crystal, space group, theory, remark, result, experiment
Cs3Bi2I6Cl3, No. 164, r2SCAN+rVV10, -, volume 41.7 Å³ per atom, -
defect chalcopyrite HgIn2Te4, -, LDA, -, lattice constant a 6.152 Å; lattice constant c 12.261 Å, "a = 6.17, c = 12.3 Å (defect chalcopyrite, 298 K)"
gallium trichloride, No. 12, PBE+D3, -, volume 29.6 Å³ per atom, volume = 29.31 Å³/atom (diffraction)
orthorhombic lanthanum indate, -, RPBE, -, calculated band gap 2.64 eV, -
ReO3-type scandium fluoride, -, LAK, -, calculated band gap 7.07 eV, -
half-Heusler ZrCoSb, F-43m, r2SCAN, -, lattice constant a 6.065 Å, a = 6.068 Å (MgAgAs type (half-Heusler))
RhGa3, No. 136, revPBE+D3, -, lattice constant a 6.488 Å; lattice constant c 6.466 Å, "a = 6.481, c = 6.527 Å (powder XRD)"
rock salt cesium hydride, -, r2SCAN+D3, -, elastic constant C33 26.9 GPa; elastic constant C44 4.5 GPa; elastic constant C66 4.5 GPa, -
Heusler LiPd2Ge, Fm-3m, PBE+D3, -, energy of formation -0.67 eV per atom, -
beryllium aluminum silicate, No. 192, vdW-DF3-opt2, -, calculated band gap 5.04 eV, "band gap = 8.9 eV (single crystal, 300 K, estimate from VUV reflection and luminescence excitation spectra)"
scheelite SrWO4, I41/a, PBE0, the highest of several in any direction, LO phonon at Γ 922 cm⁻¹, -
Al2W3O12, Pbcn, LAK, -, volume 15.4 Å³ per atom, -
MnSiO3, P21/c, rVV10, -, energy of formation -2.31 eV per atom, MnSiO3 (P-1): formation enthalpy = -302.5 kcal/mol (298 K)
IrO2, P42/mnm, "r2SCAN+rVV10, corrected for spin-orbit coupling", -, energy of formation -1.02 eV per atom, "formation enthalpy = -242.7 kJ/mol, or -0.8385 eV/atom (298.15 K)"
chalcopyrite ZnGeP2, I-42d, optB86b-vdW, -, isotropic shear modulus 49.4 GPa; isotropic Young's modulus 122 GPa; isotropic Poisson's ratio 0.239; elastic constant C11 124 GPa; elastic constant C12 54.8 GPa; elastic constant C13 56.2 GPa, -
HgCr2Se4, Fd-3m, MS2, -, volume 22.4 Å³ per atom, -